DFT results

Within revPBE0, MgZnO2 (P4/nmm) (at 4.5 GPa) is found to have a theoretical smallest valence-to-conduction band gap at the same k-point of 5.731 eV. As measured, MgZnO2 (alloy, P63mc) has a band gap of 4.5 eV (film).
Within rVV10, Al2Ga2TeSe2S (Pm) is found to have an incompressibility of 29 GPa.
bcc SF6 (Im-3m) (under 4 GPa) was studied in HSE06+D3, where its theoretical band gap equals 9.4 eV.
Within PET-OMat-S (machine-learned potential), Ti4CoP (I422) is found to have a lowest q = 0 optical phonon frequency ν_opt (minus sign if imaginary) of 92.37 cm⁻¹.
ZrReS2Te2 (P3m1) was studied in r²SCAN+rVV10, where its volume equals 24 A^3/atom.
Within LAK, Ba2Pt2SnSbGe4 (Amm2) (remark: doubtful: it includes the strain energy of another functional's geometry) is found to have an enthalpy of formation of -0.6 eV atom⁻¹.
Mo3Zn (Pm-3n) was studied in HSE, where its enthalpy of formation equals 0.1 eV atom⁻¹.
zincite (ZnO) (under uniaxial strain of +1% in the [1-100] direction, other dimensions fixed) was studied in rigid-ion Morse (force field), where its lowest q = 0 optical phonon frequency ν_opt (minus sign if imaginary) equals 111.8 cm⁻¹.